DFT results

At the DFT (PBEsol) level, layered hexagonal (held flat) Al0.67Sc0.33N with Gd on 16.7% of the cation sites (stress-free, one quasi-random Al24Sc16Gd8N48 cell) (remark: not checked against measurements) shows an a-axis lattice constant of 3.546 Å and a unit-cell dimension along the c axis of 4.494 Å. At the r2SCAN+rVV10 level, h-BN-like AlN with 16.7% Y substitution on the cation sublattice, layers constrained to be planar (clamped to the wurtzite phase's (0001) plane at +1% biaxial strain, one quasi-random Al40Y8N48 cell) (remark: not checked against measurements) shows an a-axis lattice constant of 3.256 Å and a unit-cell dimension along the c axis of 4.597 Å. At the r2SCAN+rVV10 level, anatase-type TiO$_2$ with Ti-site co-doping by 1 Er and 1 Ta per 8 formula units (lowest arrangement found, stress-free, space group P1, the ideal anatase cell's axes a ≤ b) (remark: not checked against measurements) shows an a-axis lattice constant of 3.788 Å, a lattice constant b of 3.842 Å, a length of lattice vector c of 10.027 Å, a V$_{cell}$/Z of 36.48 Å^3 and a maximum deviation of the cell angles from 90° of 0.3 deg. At the DFT (PBEsol) level, h-BN-like GaN with 4.17% B substitution on the cation sublattice, layers constrained to be planar (clamped to the wurtzite phase's (0001) plane at -3% biaxial strain, one quasi-random Ga46B2N48 cell) (remark: not checked against measurements) shows an a-axis lattice constant of 3.061 Å and a unit-cell dimension along the c axis of 5.956 Å. According to DFT (r2SCAN), L21 AlZrPd$_2$ (remark: the lattice has imaginary phonons at 295 K in one or more functionals) has a cell parameter a of 6.4233 Å. Experiment gives it a = 6.406 Å (polycrystal, powder XRD). According to DFT (r2SCAN), HfO$_2$ (polar orthorhombic Pca2₁) doped with Ca on 3.12% of the cation sublattice and charge-balanced by vacancies on 1.56% of O sites ((001) film at +2% biaxial strain, one quasi-random Hf31CaO63 cell) (remark: not checked against measurements) has an a-axis lattice constant of 5.356 Å, a b of 5.134 Å and a unit-cell dimension along the c axis of 5.024 Å. According to r2SCAN+rVV10, anatase-type TiO$_2$ with Ti-site co-doping by 2 Ga and 2 Ta per 8 formula units (lowest arrangement found, stress-free, space group C2/m, the ideal anatase cell's axes a ≤ b) (remark: not checked against measurements) has an a-axis lattice constant of 3.778 Å, a lattice constant b of 3.797 Å, a length of lattice vector c of 9.773 Å, a V$_{cell}$/Z of 35.04 Å^3 and a maximum deviation of the cell angles from 90° of 0.1 deg. According to r2SCAN+rVV10, layered hexagonal (held flat) Al0.75Sc0.25N with Lu on 4.17% of the cation sites (stress-free, one quasi-random Al34Sc12Lu2N48 cell) (remark: not checked against measurements) has an a-axis lattice constant of 3.417 Å and a unit-cell dimension along the c axis of 4.293 Å. According to DFT (LDA), polar orthorhombic (Pca21) HfO2 with La on 6.25% of the cation sites and compensating vacancies on 1.56% of the O sites ((111) film at +2% biaxial strain, one quasi-random Hf30La2O63 cell) (remark: not checked against measurements) has an a-axis lattice constant of 5.251 Å, a b of 5.045 Å and a unit-cell dimension along the c axis of 5.075 Å. At the DFT (r2SCAN) level, orthorhombic FeTaP (space group Pnma, #62) (axes b < a < c) shows a cell parameter a of 6.081 Å, a lattice constant b of 3.568 Å and a length of lattice vector c of 6.877 Å. According to DFT (r2SCAN), layered hexagonal (held flat) AlN with Mg on 25% of the cation sites and Ta on 12.5% of the cation sites (stress-free, one quasi-random Al30Mg12Ta6N48 cell) (remark: not checked against measurements) has an a-axis lattice constant of 3.409 Å and a unit-cell dimension along the c axis of 4.230 Å. At the RPBE level, cubic InPdLi$_2$ (space group F$\bar{4}$3m, #216) shows a cell parameter a of 6.4901 Å. According to DFT (PBEsol), ZrO$_2$ (polar orthorhombic Pca2₁) doped with La on 12.5% of the cation sublattice and charge-balanced by vacancies on 3.12% of O sites (stress-free, one quasi-random Zr28La4O62 cell) (remark: not checked against measurements; the polar phase is strongly distorted) has an a-axis lattice constant of 5.257 Å, a b of 5.127 Å and a unit-cell dimension along the c axis of 5.180 Å. At the r2SCAN+rVV10 level, the polar o-phase of ZrO$_2$ (Pca2_1) with Sn substituting 6.25% of the cations and 3.12% of the O sites left vacant without charge compensation (stress-free, one quasi-random Zr30Sn2O62 cell) (remark: not checked against measurements) shows an a-axis lattice constant of 5.292 Å, a b of 5.046 Å and a unit-cell dimension along the c axis of 5.100 Å. According to DFT (PBEsol), cubic Bi$_3$Sr (space group Pm$\bar{3}$m, #221) (remark: without dispersion, so weakly bound layers or chains may lie too far apart) has a cell parameter a of 4.986 Å. Experimentally, Bi3Sr (Pm-3m) has a = 5.042 Å (L1_2). According to DFT (LDA), rutile TiO2 with 1 Mg for Ti and 2 interstitial H in 16 formula units (lowest arrangement found, stress-free, space group P-1, the ideal rutile cell's axes a ≤ b) (remark: not checked against measurements; the rutile cell can't hold a distortion that may lower it) has an a-axis lattice constant of 4.490 Å, a lattice constant b of 4.649 Å, a length of lattice vector c of 2.925 Å, a V$_{cell}$/Z of 30.53 Å^3 and a maximum deviation of the cell angles from 90° of 0.5 deg. According to r2SCAN+rVV10, wurtzite AlN with 50% Er on the cation sublattice (stress-free, one quasi-random Al24Er24N48 cell) (remark: not checked against measurements) has an a-axis lattice constant of 3.486 Å and a unit-cell dimension along the c axis of 5.128 Å. According to r2SCAN+rVV10, zinc blende ZnO with Mg on 66.7% of the cation sites (stress-free, one quasi-random Mg32Zn16O48 cell) (remark: not checked against measurements) has an a-axis lattice constant of 4.546 Å. According to DFT (PBEsol), wurtzite ZnO with Mg on 16.7% of the cation sites ((0001) film at +3% biaxial strain, one quasi-random Zn40Mg8O48 cell) (remark: not checked against measurements) has an a-axis lattice constant of 3.333 Å and a unit-cell dimension along the c axis of 5.020 Å. At the DFT (PBEsol) level, Hf$_{0.5}$Zr$_{0.5}$O$_2$ (polar orthorhombic Pca2₁) doped with Sc on 6.25% of the cation sublattice and charge-balanced by vacancies on 1.56% of O sites ((111) film at -2% biaxial strain, one quasi-random Hf15Zr15Sc2O63 cell) (remark: not checked against measurements) shows an a-axis lattice constant of 5.183 Å, a b of 4.996 Å and a unit-cell dimension along the c axis of 5.045 Å. According to DFT (r2SCAN), Ca3Ga5 (space group Cmcm) (axes a < b < c) has a cell parameter a of 4.430 Å, a lattice constant b of 10.706 Å and a length of lattice vector c of 14.938 Å. According to DFT (r2SCAN), wurtzite AlN with Mg on 16.7% of the cation sites and Zr on 16.7% of the cation sites (stress-free, one quasi-random Al32Mg8Zr8N48 cell) (remark: not checked against measurements) has an a-axis lattice constant of 3.247 Å and a unit-cell dimension along the c axis of 5.052 Å. At the r2SCAN+rVV10 level, beryllium-doped TiO$_2$ anatase (1 Be in place of titanium and 1 vacant oxygen site in 16 formula units) (lowest arrangement found, stress-free, space group P1, the ideal anatase cell's axes a ≤ b) (remark: not checked against measurements) shows an a-axis lattice constant of 3.770 Å, a lattice constant b of 3.777 Å, a length of lattice vector c of 9.578 Å, a V$_{cell}$/Z of 34.10 Å^3 and a maximum deviation of the cell angles from 90° of 0.5 deg. At the DFT (PBEsol) level, zinc blende Al0.75Sc0.25N with P on 8.33% of the anion sites (stress-free, one quasi-random Al36Sc12P4N44 cell) (remark: not checked against measurements) shows an a-axis lattice constant of 4.575 Å. According to DFT (PBEsol), h-BN-like AlN with 29.2% Sc substitution on the cation sublattice, layers constrained to be planar (stress-free, one quasi-random Al34Sc14N48 cell) has an a-axis lattice constant of 3.416 Å and a unit-cell dimension along the c axis of 4.259 Å. According to DFT (PBEsol), La-substituted rutile TiO$_2$ (16-f.u. supercell, 2 La_Ti, 1 oxygen vacancy) (lowest arrangement found, stress-free, space group P1, the ideal rutile cell's axes a ≤ b) (remark: not checked against measurements; the rutile cell is partly reconstructed; the rutile cell can't hold a distortion that may lower it) has an a-axis lattice constant of 4.669 Å, a lattice constant b of 4.728 Å, a length of lattice vector c of 3.097 Å, a V$_{cell}$/Z of 34.03 Å^3 and a maximum deviation of the cell angles from 90° of 5.1 deg. According to r2SCAN+rVV10, hexagonal wurtzite Al$_{0.67}$Sc$_{0.33}$N with a cation-site Ca fraction of 2.08% and an anion-site O fraction of 2.08% (stress-free, one quasi-random Al31Sc16CaN47O cell) (remark: not checked against measurements) has an a-axis lattice constant of 3.278 Å and a unit-cell dimension along the c axis of 4.987 Å. According to DFT (LDA), wurtzite AlN with Mg on 37.5% of the cation sites and Mo on 12.5% of the cation sites (stress-free, one quasi-random Al24Mg18Mo6N48 cell) (remark: not checked against measurements; an electronic state is unsure) has an a-axis lattice constant of 3.253 Å and a unit-cell dimension along the c axis of 4.912 Å. According to r2SCAN+rVV10, layered hexagonal (held flat) GaN with Ca on 12.5% of the cation sites and Zr on 12.5% of the cation sites (stress-free, one quasi-random Ga36Ca6Zr6N48 cell) (remark: not checked against measurements) has an a-axis lattice constant of 3.448 Å and a unit-cell dimension along the c axis of 4.696 Å. At the DFT (r2SCAN) level, AlN with dual cation substitution by Zn (16.7%) and Hf (16.7%) in the layered-hexagonal (h-BN-type) phase, layers held planar (stress-free, one quasi-random Al32Zn8Hf8N48 cell) (remark: not checked against measurements) shows an a-axis lattice constant of 3.390 Å and a unit-cell dimension along the c axis of 4.345 Å. According to DFT (PBEsol), orthorhombic ScNiAl$_2$ (space group Cmcm, #63) has a cell parameter a of 3.9758 Å, a lattice constant b of 9.4406 Å and a length of lattice vector c of 6.6353 Å. According to DFT (PBEsol), Dy-substituted AlN in the rocksalt structure (Dy cation-site fraction 8.33%) (stress-free, one quasi-random Al44Dy4N48 cell) (remark: not checked against measurements) has an a-axis lattice constant of 4.143 Å.